Calculations on the (110) surface of ZnTe (F-43m) (10.9 Å film) with WC yield an electron affinity of 3.61 eV. Experiment gives ZnTe (cubic, F-43m) an electron affinity of 3.5 eV. Calculations on the (10-10) surface of In5GaN6 (P31m) (5.2 Å film) with DFT (PBEsol) yield an electron affinity of 4.79 eV. With DFT (PBE), we obtain for the (110) surface of NaCl-type strontium telluride (7.1 Å thick film) an electron affinity of 2.82 eV. Measurements on SrTe (Fm-3m) find an electron affinity of 2.4 eV (temperature dependence of conductivity and thermionic emission). With HSE06@PBE, we obtain for the (110) surface of silicon dioxide (SiO2) (I-4, #82) (12.5 Å thick film) an electron affinity of 3.89 eV. In experiments on SiO2 (amorphous), the electron affinity is 0.9 eV (300 K, approximate). With DFT (PBE), we obtain for the (0001) surface of InGaO3 (R-3, #148) (19.1 Å thick film) an electron affinity of 4.67 eV. With WC, we obtain for the (11-20) surface of ordered Sc0.5Al0.5N (P3m1, #156) (6.7 Å thick film) an electron affinity of 1.79 eV. Calculations on the (10-10) surface of ordered Si0.5Ge0.5 (P63mc, #186) (film thickness: 6.8 Å, termination: H) with DFT (PBE) yield an electron affinity of 3.54 eV. With HSE06 hybrid DFT, we obtain for a freestanding sheet of WMo2S6 (Cm, #8) (layer number N = 1) an electron affinity of 4.03 eV. With r²SCAN+D3(BJ)-ATM, we obtain for the (10-10) surface of 2H-GaCuO2 (P63/mmc) (10.5 Å film) an electron affinity of 4.03 eV. With DFT-LDA, we obtain for the (001) surface of pseudobrookite magnesium dititanate (10.1 Å thick film) an electron affinity of 4.38 eV. Calculations on the (111) surface of vacancy-ordered double perovskite cesium zirconium iodide (13.3 Å thick film) with HSE06@PBE yield an electron affinity of 3.08 eV. With revPBE+D3(BJ), we obtain for V_Se× in a sheet of gallium(II) selenide (GaSe) (-0.8% in-plane biaxial strain, 36-atom supercell) an electron affinity of 4.41 eV. Calculations on the (11-20) surface of GaAlNP (R3m) (3.5 Å film) with r2SCAN meta-GGA yield an electron affinity of 4.06 eV. With DFT-LDA, we obtain for a sheet of Sc4Sb4Se8Te3S (remark: doubtful) an electron affinity of 4.06 eV. With WC, we obtain for the (11-20) surface of ordered Mg0.5Zn0.5Se (R3m, #160) (12.2 Å thick film) an electron affinity of 3.88 eV. With DFT-LDA, we obtain for the (110) surface of chalcopyrite silver aluminium telluride (13.2 Å thick film) an electron affinity of 4.12 eV. Calculations on the (100) surface of rutile TiO2 (P42/mnm) (9.3 Å film) with DFT (PBE) yield an electron affinity of 5.25 eV. Experimentally, TiO2 (rutile, P42/mnm) has an electron affinity of 4 eV (single crystal, derived from Au barrier height, assuming effective mass 9 m0, Au Schottky barrier). With PBE+D3(BJ), we obtain for the (001) surface of rock-salt rubidium fluoride (Fm-3m, #225) (17.2 Å thick film) an electron affinity of 0.81 eV. Calculations on a freestanding sheet of AsSbCl3I3 with r2SCAN meta-GGA (remark: doubtful) yield an electron affinity of 3.86 eV. Calculations on a (10-10)-cut slab of Al6C3SeS2 (~10 Å slab cut parallel to the {11-20} planes of the hexagonal parent structure) with DFT (PBEsol) yield an electron affinity of 3.29 eV. With HSE06@PBE, we obtain for a sheet of InGaSeTe (P3m1) (1 layer) (remark: doubtful) an electron affinity of 3.88 eV. With PBE0@PBE, we obtain for the (010) surface of sinoite (disilicon dinitride oxide) (8.3 Å thick film) an electron affinity of 2.72 eV. Calculations on the (11-20) surface of ordered Hg0.5Zn0.5Se (P3m1, #156) (6.2 Å thick film) with DFT (PBEsol) yield an electron affinity of 4.22 eV. With DFT (PBEsol), we obtain for the (010) surface of GeSi2N4 (P21/m, #11) (5.9 Å thick film) an electron affinity of 4.64 eV. Calculations on the (11-20) surface of AgCuBr2 (P3m1, #156) (8.3 Å thick film) with DFT (PBE) yield an electron affinity of 3.99 eV. Calculations on a freestanding sheet of BiSbSeTe2 (R3m, #160) (layer number N = 1) with optB88-vdW (remark: doubtful) yield an electron affinity of 4.35 eV. With DFT (PBE), we obtain for the (10-11) surface of alpha-aluminum oxide (7.9 Å thick film) an electron affinity of 3.62 eV. In experiments on Al2O3 (phase not stated), the electron affinity is 1.35 eV. With rev-vdW-DF2, we obtain for a sheet of AgP2VSe6 (C2) (2 layers) (remark: doubtful: the cells may differ in a second way, such as a distortion that only some of them made, so their differences needn't come from the stated change) an electron affinity of 5.02 eV. Calculations on a freestanding sheet of SnBiSbTe4 (R3m, #160) (2-layer) with optB88-vdW (remark: doubtful) yield an electron affinity of 4.55 eV. With DFT-LDA, we obtain for a sheet of Janus SnSSe (P3m1) (5 layers) (remark: doubtful) an electron affinity of 5.28 eV. Calculations on the (010) surface of In2Al2PAs3 (Cm) (8.2 Å film) with HSE06@PBE yield an electron affinity of 3.74 eV. Calculations on a freestanding sheet of 3R-molybdenum disulphide (5-layer) with rev-vdW-DF2 (remark: doubtful) yield an electron affinity of 4.76 eV. In experiments on MoS2 (P63/mmc), the electron affinity is 4 eV.